Calculations on the neutral Se self-interstitial (Seᵢ) in Zn₈S₃Se₄Te (#6) (32-atom cell) with M08-SO yield a theoretical max. energy gap near EF of 3.804 eV and a theoretical HOMO-LUMO energy gap ΔEHL of 3.804 eV. With BLYP+D3, we obtain for a neutral Pb vacancy (next to 4 Se and 2 Te) in Mg2Pb2Se3Te (P1) (32-atom cell) a theoretical max. energy gap near EF of 1.472 eV and a theoretical HOMO-LUMO energy gap ΔEHL of 0.000 eV. With M11, we obtain for a Sr-on-Ba substitution (Sr_Ba) in Ba₂LaRuO₆ (#2) (1 in 6) (remark: not the ground state) a theoretical max. energy gap near EF of 8.094 eV, a theoretical HOMO-LUMO energy gap ΔEHL of 8.094 eV, a net μ_spin per cell of 9 Bohr magnetons and a largest on-site spin moment of 2.510 Bohr magnetons. With DFT-HSE06, we obtain for Ca substituting for Pt (site 1 of 3) in PtS (P42/m) (1 in 16) a theoretical max. energy gap near EF of 0.996 eV and a theoretical HOMO-LUMO energy gap ΔEHL of 0.996 eV. In experiments on undoped PtS (P42/mmc), the optical gap is 0.8 eV (300 K, direct). Calculations on Cd₅ZnSe₅Te (#143) with DFT-HSE06 yield a theoretical max. energy gap near EF of 1.502 eV and a theoretical HOMO-LUMO energy gap ΔEHL of 1.502 eV. Calculations on the neutral Cs self-interstitial (Csᵢ) in CsMnBiCl₆ (#149) (27-atom cell) with DSH yield a theoretical max. energy gap near EF of 3.256 eV, a theoretical HOMO-LUMO energy gap ΔEHL of 3.082 eV, a net μ_spin per cell of 14 Bohr magnetons and a largest on-site spin moment of 4.664 Bohr magnetons. With DD-r2SCANH, we obtain for a Sb-on-Si substitution (Sb_Si) in Ag₂ZnSiTe₄ (#82) (20% Sb) (remark: doubtful) a theoretical max. energy gap near EF of 0.640 eV and a theoretical HOMO-LUMO energy gap ΔEHL of 0.640 eV. Calculations on silicon (Si) (#11) with DFT-HSE06 yield a theoretical max. energy gap near EF of 1.445 eV and a theoretical HOMO-LUMO energy gap ΔEHL of 1.445 eV. Experiment gives Si (phase not stated) a band gap of 1.12 eV (near room temperature). With r2SCAN+rVV10, we obtain for a Ru-on-vanadium substitution (Ru_V) in alpha-copper(II) orthovanadate (1 in 4) a theoretical max. energy gap near EF of 0.443 eV and a theoretical HOMO-LUMO energy gap ΔEHL of 0.050 eV. In the lab, undoped Cu3V2O8 (P-1) shows a band gap of 2.18 eV (powder, diffuse reflectance). With DFT-r2SCAN, we obtain for an Y-on-Ta substitution (Y_Ta) in wolframite-type indium tantalate (1 in 4) a theoretical max. energy gap near EF of 3.648 eV and a theoretical HOMO-LUMO energy gap ΔEHL of 0.278 eV. Calculations on NaLaRuH₆ (#216) with DD-PBE0 yield a theoretical max. energy gap near EF of 4.010 eV and a theoretical HOMO-LUMO energy gap ΔEHL of 4.010 eV. Calculations on a neutral Mg-on-Zn antisite (Mg_Zn) in Mg₃ZnO₄ (#44) (32-atom cell) with PBEsol+U yield a theoretical max. energy gap near EF of 2.971 eV and a theoretical HOMO-LUMO energy gap ΔEHL of 2.971 eV. Calculations on monoclinic wolframite scandium niobate with DD-r2SCANH+SOC yield a theoretical max. energy gap near EF of 5.876 eV and a theoretical HOMO-LUMO energy gap ΔEHL of 5.876 eV. When ScNbO4 (P2/c) is measured, the band gap is 4.8 eV (monoclinic wolframite-type, powder, UV-vis diffuse reflectance). Calculations on Ir substituting for Ga in wolframite-type GaTaO4 (P2/c) (25% Ir) with DFT-HSE06 yield a theoretical max. energy gap near EF of 3.120 eV and a theoretical HOMO-LUMO energy gap ΔEHL of 3.120 eV. Experiment gives undoped GaTaO4 (P2/c) a band gap of 4.61 eV (powder, diffuse reflectance). With DFT-HSE06, we obtain for a Se-on-S substitution (Se_S) (next to 4 Cd) in BeCd₄S₅ (#82) (1 in 15) a theoretical max. energy gap near EF of 2.545 eV and a theoretical HOMO-LUMO energy gap ΔEHL of 2.545 eV. With DFT-r2SCAN, we obtain for a two-dimensional structure of V₂CdBr₆ a theoretical max. energy gap near EF of 2.190 eV and a theoretical HOMO-LUMO energy gap ΔEHL of 2.190 eV. Calculations on a neutral missing H atom (V_H) in H₄MnO₂Br₂ (#12) (36-atom cell) with DFT-PBEsol (remark: not the ground state) yield a theoretical max. energy gap near EF of 0.477 eV and a theoretical HOMO-LUMO energy gap ΔEHL of 0.410 eV. Calculations on a neutral missing Se atom (V_Se) (site 2 of 2) in ZrSSe (#31) (24-atom cell) with DFT-r2SCAN (remark: doubtful: the moment doesn't fit the electron count, so bands are partly filled on this k-mesh) yield a theoretical max. energy gap near EF of 0.332 eV and a theoretical HOMO-LUMO energy gap ΔEHL of 0.000 eV. As measured, undoped ZrSSe (alloy, P-3m1) has a band gap of 1.32 eV (optical absorption). With DFT-HSE06, we obtain for a neutral missing Sb atom (V_Sb) (site 2 of 2) in In₂AsSb (#1) (32-atom cell) a theoretical max. energy gap near EF of 0.719 eV and a theoretical HOMO-LUMO energy gap ΔEHL of 0.000 eV. In the lab, InAs0.50Sb0.50 (alloy, zinc blende, F-43m) shows a band gap of 0.11 eV (film, 5 K, magneto-infrared transmission). Calculations on a neutral missing Pb atom (V_Pb) (site 2 of 4) in Pb₇SnSe₈ (#2) (32-atom cell) with GW (G0W0 from r2SCAN) yield a theoretical max. energy gap near EF of 0.780 eV and a theoretical HOMO-LUMO energy gap ΔEHL of 0.780 eV. Calculations on a K dopant on a Rb site in ordered Cs$_{1.5}$Rb$_{0.5}$CuAs (#6) (1 in 4) with DFT-PBEsol yield a theoretical max. energy gap near EF of 0.815 eV and a theoretical HOMO-LUMO energy gap ΔEHL of 0.815 eV. With HSE06+D3(BJ), we obtain for a Te-on-Br substitution (Te_Br) (site 1 of 2) in SbBrCl₃ (#1) (1 in 6) (remark: doubtful) a theoretical max. energy gap near EF of 1.770 eV. With DFT-HSE06, we obtain for a neutral interstitial Li atom (Liᵢ) in La₂ScFeO₆ (#2) (30-atom cell) (remark: not the ground state; doubtful) a theoretical max. energy gap near EF of 1.211 eV. With DFT-HSE06, we obtain for a neutral missing Se atom (V_Se) in Cd₂Zn₂S₃Se (#3) (32-atom cell) a theoretical max. energy gap near EF of 2.378 eV and a theoretical HOMO-LUMO energy gap ΔEHL of 2.378 eV.